Computed values

formula  space group  case  method  remark  result  observed
Co1 Fe5 Pt6  #71  -  r2SCAN  -  DOS within ~0.4 eV of EF 0.559 states/eV per atom; spin polarisation of the electronic states near the Fermi level -48.62 %; maximum spin magnetic moment on a single atom 3.370 μB  -
Co1 Hf1 Sc1 Zn1  #99  ferromagnetic  TASK  -  DOS within ~0.4 eV of EF 0.446 states/eV per atom; spin polarisation of the electronic states near the Fermi level 15.68 %  -
lacunar spinel Nb4GaS8  -  under 2 GPa pressure  TM  -  DOS within ~0.4 eV of EF 0.489 states/eV per atom  -
Fe2Al3Sn  Fd-3m  -  HSE06  -  DOS within ~0.4 eV of EF 0.422 states/eV per atom  -
Co1 Fe1 Si1  #62  under 5 GPa pressure  HSE06  doubtful: the run may have ended in a false, metastable or unconverged electronic or spin state  DOS within ~0.4 eV of EF 0.355 states/eV per atom; spin polarisation of the electronic states near the Fermi level -38.47 %; maximum spin magnetic moment on a single atom 2.756 μB  -
Ge1 La1 Mn1  #59  parallel spins  r2SCAN  doubtful: it relaxed to a cell whose proportions differ from the given one's by over 8%  DOS within ~0.4 eV of EF 0.588 states/eV per atom; spin polarisation of the electronic states near the Fermi level -49.45 %; maximum spin magnetic moment on a single atom 3.946 μB  Ge1 La1 Mn1 (P4/nmm): ordered moment 3.58 μB (for Mn, 2 K, neutron powder diffraction)
As1 Bi2 In6 Ti15  #69  -  r2SCAN+D3(BJ)+SOC  -  DOS within ~0.4 eV of EF 0.823 states/eV per atom  -
U3ReO12  Im-3m  +2.25% biaxial strain in the (110) plane  TM  doubtful  DOS within ~0.4 eV of EF 0.744 states/eV per atom; spin polarisation of the electronic states near the Fermi level 23.74 %  -
Ca4 Co3 Ir3 Pb2  #166  (0001)-plane biaxial strain: +2%  TASK  -  DOS within ~0.4 eV of EF 0.646 states/eV per atom; spin polarisation of the electronic states near the Fermi level -32.45 %; maximum spin magnetic moment on a single atom 1.933 μB  -
Co1 Ni1 Ta4  #67  -  PBEsol  -  DOS within ~0.4 eV of EF 0.911 states/eV per atom  -
B2 Ba2 Co1 O6  #166  (0001)-plane biaxial strain: +2.4%  LDA  doubtful: the average over energy may be far from the value at the Fermi level itself, and can even change the other way  DOS within ~0.4 eV of EF 0.347 states/eV per atom  -
S2 Se5 Te1 Zr4  #156  -  r2SCAN  -  DOS within ~0.4 eV of EF 0.211 states/eV per atom  -
Re1 S2 Te2 W1  #164  -  LDA  -  DOS within ~0.4 eV of EF 0.382 states/eV per atom  -
Ag1 O1 Sb1  #62  -  r2SCAN  -  DOS within ~0.4 eV of EF 0.127 states/eV per atom; GH 5.54 GPa; Young's modulus (Voigt–Reuss–Hill average) 16.05 GPa; νH 0.448; longitudinal wave speed cL in a polycrystal 3.030 km/s; polycrystalline transverse sound velocity 0.931 km/s  -
Co4Au5  I4/mmm  no spin  LDA (VWN)  -  DOS within ~0.4 eV of EF 2.099 states/eV per atom  -
Hf1 Sn1 Te4  #164  under 4 GPa pressure  HSE12  -  DOS within ~0.4 eV of EF 0.177 states/eV per atom  -
Nb4MoGa  P4/mcc  on the lattice of Hf4MoGa  PBEsol  -  DOS within ~0.4 eV of EF 1.222 states/eV per atom  -
As1 Nb2 P1  #8  uniaxial [001] strain of +3%, laterally clamped  AM05  -  DOS within ~0.4 eV of EF 0.304 states/eV per atom  -
CaCu2O3  Pmmn  -1% biaxial strain in the (001) plane  r2SCAN  -  DOS within ~0.4 eV of EF 0.274 states/eV per atom; strain-induced change in total energy 1.431 meV atom⁻¹; average of the two in-plane principal stresses (tension taken as positive) -1.954 GPa  -
Mo12 Nb1 Ta1  #148  -  r2SCAN  -  DOS within ~0.4 eV of EF 0.519 states/eV per atom  -
V3IrNi3Si5  R3m  -  PBEsol  -  DOS within ~0.4 eV of EF 0.612 states/eV per atom; spin polarisation of the electronic states near the Fermi level 1.63 %; maximum spin magnetic moment on a single atom 0.441 μB  -
Co7 Nb6  #166  cell parameters taken from Nb6Pd7  HSE06  -  DOS within ~0.4 eV of EF 0.556 states/eV per atom; spin polarisation of the electronic states near the Fermi level 15.84 %; maximum spin magnetic moment on a single atom 2.428 μB  -
YbRuO3  Pnma  -  r2SCAN  doubtful  DOS within ~0.4 eV of EF 0.594 states/eV per atom; spin polarisation of the electronic states near the Fermi level -93.10 %  -
Nb11 Ti1  #71  under 2 GPa pressure  r2SCAN  -  DOS within ~0.4 eV of EF 1.380 states/eV per atom  -